| formula | space group | case | experiment | functional | remark | result |
|---|---|---|---|---|---|---|
| cubic Li2S | - | - | - | HSE | - | calculated E_gap 4.34 eV |
| hcp Mg | P63/mmc, hexagonal | - | shear modulus = 17 GPa (approximate engineering value), Young's modulus = 45 GPa (hcp, 298 K), Poisson's ratio = 0.28 (hcp), C11 = 59.3 GPa (single crystal), C12 = 26.2 GPa (hcp, single crystal, 298 K), C13 = 21 GPa (hexagonal, single crystal, 298 K, adiabatic) | r²SCAN+rVV10 | - | orientation-averaged shear modulus G 22.6 GPa; Young's modulus of a randomly oriented polycrystal 57.0 GPa; Poisson coefficient ν in the isotropic approximation 0.264; c11 69.9 GPa; c12 30.1 GPa; c13 21.4 GPa |
| triclinic Hg7InS6Cl5 | P-1, triclinic | - | volume = 25.02 Å³/atom (293 K, diffraction) | GGA-PBE | - | volume per atom 28.2 Å^3/atom |
| rhombohedral scandium chromium oxide Sc3CrO6 | R-3, rhombohedral | - | - | SCAN | - | spin magnetic moment of Cr 2.41 μ_B |
| monoclinic LaSbS2Br2 | P21/c, monoclinic | - | - | B3LYP | it relaxed far from the starting structure | calculated smallest direct gap 3.62 eV |
| NaCl-type LiH | - | - | - | rev-vdW-DF2 | - | calculated smallest direct gap 3.12 eV |
| C15 LaRh2 | Fd-3m | - | - | PBE+D3 | - | E_form -0.69 eV/atom |
| scheelite-type BaMoO4 | I41/a | - | - | revPBE | - | c33 66.8 GPa; c44 21.2 GPa; c66 21.7 GPa |
| galena (PbS) | Fm-3m | - | bulk modulus = 52.88 GPa (galena, 298 K) | PBEsol, Reuss's bound at 300 K, on the crystal relaxed again in that | - | bulk elastic modulus 56 GPa |
| GdSi | Pnma | - | saturation moment per atom = 3.65 μB (single crystal, in a saturating field, 4.2 K, pulsed-field magnetization up to 40 T) | HSE | - | net magnetic moment μ 3.75 μ_B/atom |
| MnI2 | P-3m1 | on the r2SCAN+U+rVV10 structure | MnI2 (P-3m1): band gap = 4.4 eV (film, 1 layer, scanning tunnelling microscopy and spectroscopy) | r²SCAN+DMFT at 600 K, paramagnetic | - | calculated E_gap 3.80 eV |
| calcium oxide CaO | - | - | zone-centre TO phonon = 295 cm⁻¹ | r²SCAN+D4 | - | Γ-point TO mode frequency 288 cm-1 |
| chalcostibite CuSbS2 | Pnma | - | - | BLYP | of the electrons alone, at long wavelengths | index of refraction (n) 3.52; linear birefringence 0.272 |
| cristobalite-type BPO4 | I-4, tetragonal | - | a = 4.332, c = 6.64 Å (high-cristobalite type, X-ray diffraction) | AM05 | - | cell parameter a 4.417 Å; c lattice constant 6.680 Å |
| YMnO3 | P63cm | - | YMnO3 (hexagonal, P63cm): saturation moment per atom = 0.04 μB (in a saturating field, average per Mn over oxygen-deficient strained film on Al2O3 with coexisting ferromagnetic and antiferromagnetic regions, SQUID magnetometry) | rev-vdW-DF2 | - | net magnetic moment μ 0.27 μ_B/atom |
| monoclinic Pb2VO2(SeO3)2Cl | P21, monoclinic | - | a = 8.333, b = 5.317, c = 10.71 Å (single crystal, 293 K, single-crystal X-ray diffraction, on the paper's own axes) | AM05 | - | cell parameter a 8.488 Å; b lattice parameter 5.304 Å; c lattice constant 10.870 Å; lattice parameter β 112.44 ° |
| PbFCl-type SrClF | - | - | volume = 19.74 Å³/atom (diffraction) | GGA-PBEsol | - | volume per atom 19.2 Å^3/atom |
| RbPb2Br5 | I4/mcm | - | - | HSE06, corrected for spin-orbit coupling | - | E_form -1.17 eV/atom |
| monoclinic lead bismuth selenide Pb7Bi4Se13 | C2/m, monoclinic | lattice parameters and atomic positions from r2SCAN+rVV10 | band gap = 0.23 eV (diffuse reflectance) | HISS | - | calculated smallest direct gap 1.10 eV |
| claudetite (As2O3) | P21/c | - | band gap = 4.0 eV (monoclinic) | r²SCAN+D4 | - | calculated smallest direct gap 4.44 eV |
| CaCu5-type LaNi5 | - | - | bulk modulus = 137.4 GPa (ultrasound) | HSE | - | bulk elastic modulus 111 GPa |
| monoclinic CsBiGeS4 | P21/c, monoclinic | - | volume = 28.72 Å³/atom (153 K, diffraction) | vdW-DF-cx | - | volume per atom 27.9 Å^3/atom |
| BiSeI | Pnma | - | BiSeI (Pnma): smallest direct gap = 1.39 eV (film, room-temperature photoluminescence peak) | HSE06, corrected for spin-orbit coupling | it relaxed far from the starting structure | calculated smallest direct gap 1.41 eV |
| orthorhombic CrOCl | Pmmn, orthorhombic | - | formation enthalpy = -566.47 kJ/mol (298 K) | vdW-DF2 | - | E_form -1.90 eV/atom |
| portlandite (Ca(OH)2) | - | - | - | r²SCAN+rVV10 | - | frequency of the highest optical mode at Γ with LO–TO splitting 3803 cm-1 |
| monoclinic sodium antimonide NaSb | P21/c, monoclinic | - | a = 6.8, b = 6.34, c = 12.48 Å (experimental cell quoted from Crystal Structures 1, on the paper's own axes) | LDA | - | cell parameter a 6.605 Å; b lattice parameter 6.209 Å; c lattice constant 12.152 Å; lattice parameter β 117.47 ° |
| MgAl2O4 spinel | - | - | highest zone-centre phonon = 768 cm⁻¹ (cubic spinel, single crystal, confocal Raman) | vdW-DF3-opt2 | without LO-TO splitting | highest phonon wavenumber at q = 0 (without LO–TO splitting) 745 cm-1 |
| trigonal Cs3Bi2I6Cl3 | P-3m1, trigonal | - | band gap = 2.07 eV | optB88-vdW | - | calculated smallest direct gap 1.94 eV |
| yttrium iron garnet (Y3Fe5O12) | - | - | electronic permittivity = 5 (garnet, approximate value) | B3LYP | - | electronic dielectric constant 4.86 |
| monoclinic copper niobium oxide CuNb3O8 | P21/c, monoclinic | - | - | HSEsol | - | E_form -2.50 eV/atom |
| farringtonite (Mg3(PO4)2) | - | at the r²SCAN equilibrium geometry | formation enthalpy = -3780.7 kJ/mol (298 K) | RPA | - | E_form -2.88 eV/atom |
| orthoferrite SmFeO3 | - | - | volume = 11.63 Å³/atom (diffraction) | optB88-vdW | - | volume per atom 11.7 Å^3/atom |